According to DFT (PBEsol), the (10-10) surface of WZ indium arsenide (14.9-Å-thick slab) has a calculated smallest direct gap of 0.410 eV. Measurements on InAs (wurtzite, P63mc) find a band gap of 0.48 eV (nanostructure, 10 K, polarized photocurrent spectroscopy).
At the HSE06@PBE level, the (001) surface of lithium gallate in P41212, tetragonal (8.0-Å-thick slab) shows a calculated smallest direct gap of 4.365 eV. As measured, bulk LiGaO2 (orthorhombic, Pna21) has a band gap of 5.6 eV.